formula, space group, case, method, remark, result, lab value
tetragonal CoFe6Mn, P4/mmm, "iridium-on-cobalt substitution, 1 in every 4 substituted", PET-OMat-S (machine-learned potential), -, ΔE_sub 0.02 eV, -
monoclinic Sn2HfS4Se2, Cm, "ultrathin sheet, 1L nanosheet", PET-OMAD-S+D3(BJ) (machine-learned potential), -, cleaving energy 0.54 J/m2, -
sulvanite-type TaCu3S4, -, -, r²SCAN, -, mean atomic volume 20.7 Å3/atom, -
orthorhombic ZnCd3S3Se, Ima2, "indium-on-zinc substitution, 1 in every 4 substituted", RPBE, -, calculated widest band gap in the vicinity of the Fermi level 1.155 eV; calculated HOMO-LUMO energy gap ΔE_HL 0.000 eV, -
Si3GeO8, C2, -, r²SCAN, -, mean atomic volume 14.3 Å3/atom, -
rhombohedral Al2GaInO6, R3, "neutral indium-on-gallium antisite, vs. pure elements, 40 atoms/cell", PBE+D3(BJ), doubtful: it includes the strain energy of another functional's geometry, defect formation enthalpy ΔH_f 0.80 eV, -
Na2Au, I4/mcm, "(101) surface, 10.9 Å film", LDA, -, WF 3.06 eV, -
rhombohedral Zn2Li2PAs, R3m, "neutral arsenic monovacancy, +1.2% equibiaxial strain in (0001) ∥ cubic {111}, supercell size: 24 atoms, pure elemental reservoirs", PET-OMat-S (machine-learned potential), -, defect formation enthalpy ΔH_f 2.70 eV, -
tetragonal Cs2ClBr, P4/mmm, "tellurium-on-bromine substitution, +1.2% (001) epitaxial strain, dopant fraction 1/8", MACE-MPA-0 (machine-learned potential), -, ΔE_sub 3.03 eV, -
cubic GaLa3, Pm-3m, -, r²SCAN, -, mean density of states in a window of roughly ±0.2 eV centred on E_F 1.292 states/eV per atom; Fermi velocity averaged over the Fermi surface 3.212 10⁵ m/s, -
rocksalt YAs, -, "(0 0 1)-oriented surface, 23.0 Å thin film", PBEsol, -, mean density of states in a window of roughly ±0.2 eV centred on E_F 0.113 states/eV per atom, -
monoclinic W4Se7Te, Pm, "bismuth-on-tungsten substitution (site 3 of 4), 12.5% Bi doping", r²SCAN+D3(BJ), -, cell parameter a 5.917 Å; cell parameter along the b axis 3.368 Å; c-axis lattice parameter 13.39 Å; mean dopant–neighbour distance over the 6 closest atoms 2.849 Å; relative change in volume per atom 4.918 %, -
tetragonal TiSrO3, -, -, PBE, -, mean atomic volume 12.3 Å3/atom, volume 11.84 Å³/atom (diffraction)
monoclinic TiHfO4, C2/m, "(1 0 0)-oriented surface, 15.4 Å thin film", PBEsol, -, VBM depth below vacuum 6.14 eV, -
orthorhombic NiPdSi2, Pmn2_1, "(1 0 0)-oriented surface, 5.1 Å thin film", PBEsol, -, WF 4.59 eV, -
orthorhombic WTaO4, Cmmm, "(1 0 0)-oriented surface, 14.0 Å thin film", PBEsol, -, WF 4.49 eV, -
trigonal Nb2TaC3, P-3m1, "(10-10)-oriented surface, 8.2 Å thin film", PBE, -, E_surf 3.12 J/m2, -
VSi2, Fddd, "(001) surface, 6.2 Å film", LDA, -, mean density of states in a window of roughly ±0.2 eV centred on E_F 1.062 states/eV per atom, -
InGaS3, C2/m, "(001) surface, 21.0 Å film", r²SCAN, -, electron affinity (EA) 5.69 eV, -
trigonal Sc3In4GaBAl3N12, P3, "neutral indium monovacancy (site 3 of 4), cell size N_atoms = 24", PBEsol, -, total spin magnetic moment of the cell 3.004 μ_B; max. atomic spin moment m_s 0.547 μ_B, -
Hf2CSn MAX phase, -, "neutral hafnium-on-tin antisite, vs. pure elements, 32 atoms/cell", r²SCAN, -, defect formation enthalpy ΔH_f 1.59 eV, -
orthorhombic Al4GaAs5, Imm2, "(1 0 0)-oriented surface, 8.0 Å thin film", PBEsol, -, VBM depth below vacuum 5.32 eV, -
ZrTiN2, C2/m, "(100) surface, 6.7 Å film", PBE, -, WF 2.53 eV, -
SiC7, P-43m, "B substituting for C (next to 3 C and 1 Si), 1 in 28", GFN1-xTB (tight binding), -, calculated widest band gap in the vicinity of the Fermi level 3.753 eV; calculated HOMO-LUMO energy gap ΔE_HL 0.000 eV, -